Simulation summary

- Na2V2O3S3 [#146], on the lattice of Na2Ta2O3S3: DFT-PBE mean distance to the closest neighbouring atom 2.295 angstrom, mean first-shell distance at the V site 2.106 angstrom
- In2GeSiO7 [#8]: HSE06@PBE calculated band gap 4.2 eV
- orthorhombic RbH2PO4: DFT-PBE Hill-averaged shear modulus G_H 12.26 GPa, VRH-averaged elastic modulus E 30.88 GPa, energy per atom referenced to the P21/c structure -6.19 meV atom⁻¹
- KHF2 [#140], -2.4% biaxial strain in the (110) plane: PET-OMAD-S (machine-learned potential) cell volume per atom 13 A^3/atom [lab value: unstrained KHF2 (I4/mcm): volume 13.68 Å³/atom (diffraction)]
- VPtTe4 [#10], +1% biaxial strain in the (001) plane: PBE+D3(BJ) net spin moment 0.3 μB/atom
- Hg2STe [#156]: PBE+D3(BJ) calculated band gap 0.0 eV
- TaMoS2Se2, atomically thin sheet: DFT-PBE (remark: doubtful) workfunction 5.6 eV
- YNbO4 [#115]: DFT-r2SCAN (remark: doubtful) electron band mass 0.69 m₀
- KNaCoF5 [#12]: PBE+U lattice constant a 12.43 angstrom, lattice parameter b 5.684 angstrom, c-axis lattice parameter 7.227 angstrom, lattice parameter β (conventional cell) 115.3 degrees
- GaAl2BN4 [#6], at 12 GPa: DFT-PBE cell volume per atom 9 A^3/atom
- AuCu2 [#164], -3% uniaxial strain along [0001], other dimensions held: DFT (LDA) (remark: doubtful) E_strained − E_unstrained 11.83 meV atom⁻¹
- Pb2TiSnO6 [#107]: DFT-PBE direction-averaged hole mass m_h (harmonic mean) 0.731 m₀
- In3NAs2 [#156], on the lattice of In3NP2: DFT-r2SCAN density of states within about 0.2 eV of the Fermi energy 0.095 states/eV per atom
- MgZnO2 [Pmmn], +3.6% uniaxial strain along [001]: DFT-r2SCAN electron band mass 0.29 m₀
- WMo2Al [Ama2], +2.4% uniaxial strain along [001], other dimensions held: DFT-r2SCAN density of states within about 0.2 eV of the Fermi energy 0.439 states/eV per atom, E_strained − E_unstrained 10.41 meV atom⁻¹, axial stress under uniaxial loading (tensile positive) 9.130 GPa
- rock-salt HfN [Fm-3m]: revPBE density of states within about 0.2 eV of the Fermi energy 0.292 states/eV per atom
- W3MoSe8 [#44], +1.5% uniaxial strain along [001]: rVV10 lattice constant a 3.343 angstrom, lattice parameter b 26.25 angstrom, c-axis lattice parameter 5.895 angstrom, density 8.210 g/cm^3, mean distance to the closest neighbouring atom 2.572 angstrom, distance from tungsten to the closest atom in its first coordination shell 2.573 angstrom
- AgAuGa2O4 [#187]: RPBE (remark: doubtful) density of states within about 0.2 eV of the Fermi energy 0.038 states/eV per atom
- LiSbTe2 [#166]: DFT-PBEsol cell volume per atom 27 A^3/atom
- ScInN2 [#166], at 4 GPa: DFT-PBE calculated band gap 1.9 eV
- InGa3P4 [P-4m2], on the lattice of InGa3As4: PET-OMat-S+D3(BJ) (machine-learned potential) bulk modulus K 41 GPa
- TiWSi [#156]: DFT-PBEsol density 9.205 g/cm^3, mean distance to the closest neighbouring atom 2.567 angstrom, lattice constant a 3.057 angstrom, c-axis lattice parameter 5.791 angstrom, average distance from the Si site to its 6 nearest neighbors 2.587 angstrom
- Mg3CdO4 [#8], at 6 GPa: GLLB-SC direction-averaged hole mass m_h (harmonic mean) 2.550 m₀
- YTaO4 [#115], at 5 GPa: mBJ calculated minimum direct energy gap 4.344 eV [lab value: YTaO4 (C2/c) at ambient pressure: optical gap 5.0 eV (single crystal, absorption edge from Tauc plots of polarized transmittance)]